Computed values

Compound, Symmetry, Case, measured, Theory, Result
Sr4SbPBr2, I-4m2, at 2 GPa, -, DD-PBE0, calculated minimum direct energy gap 1.883 eV
rhombohedral Au₃NbSeTe₃, R3m, -, -, r2SCAN0, calculated minimum direct energy gap 2.748 eV
orthorhombic SrB₂Se₄, Cccm, -, -, revPBE0, calculated minimum direct energy gap 3.467 eV
monoclinic In₂TiF₆, C2/m, -, -, HISS, calculated minimum direct energy gap 2.536 eV
KLaS2, R-3m, -1.5% uniaxial strain along [1-100], -, DD-RSH-CAM+SOC, calculated minimum direct energy gap 4.444 eV
rhombohedral InSb₃SeTe₅, R3m, same cell size and shape as BiSb₃SeTe₅, -, optB88-vdW, calculated minimum direct energy gap 0.294 eV
monoclinic PbZn₃Se₂STe, Cm, -, -, r²SCAN, calculated minimum direct energy gap 1.992 eV
zircon-type scandium vanadate, -, -, "optical gap 3.49 eV (77 K, lowest band of the luminescence excitation spectrum)", BLYP, calculated minimum direct energy gap 2.779 eV
orthorhombic Al₄P₃As, Amm2, same cell size and shape as Ga₄P₃As, -, DFT-LDA, calculated minimum direct energy gap 1.325 eV
monoclinic KHClI, Pm, external pressure of 8 GPa, -, GGA-PBEsol, calculated minimum direct energy gap 3.227 eV
monoclinic Be₂Cd₂ZnHgS₆, Cm, "+1.5% shear, axes [100] and [010]", -, HSE, calculated minimum direct energy gap 2.354 eV
trigonal HfTi₂S₄Se₂, P3̄m1, -, -, HSE06+D3(BJ), calculated minimum direct energy gap 0.764 eV
cubic PO₂, Im3̄, -, -, DFT-LDA, calculated minimum direct energy gap 3.495 eV
Y3Si2N3O4, I-4m2, -, -, HSE, calculated minimum direct energy gap 3.660 eV; hole effective mass m_h* harmonically averaged over directions 0.963 m_e
rhombohedral Pb₄CdSTe₄, R3m, "+1.2% shear, axes [112̄0] and [11̄00]", -, HSE12s+SOC, calculated minimum direct energy gap 0.499 eV; total energy per atom referenced to zero strain -1.217 meV atom⁻¹; shear component of the stress tensor -0.114 GPa
trigonal InSnS₃, P3̄1m, same cell size and shape as InGeS₃, -, HSE06+D3(BJ), calculated minimum direct energy gap 1.996 eV